MnHCO3 (P21/c): theory against experiment

Volume. Calculations give 10.15 Å³/atom with r²SCAN+U+rVV10. In the lab it is 10.39 Å³/atom (120 K, diffraction).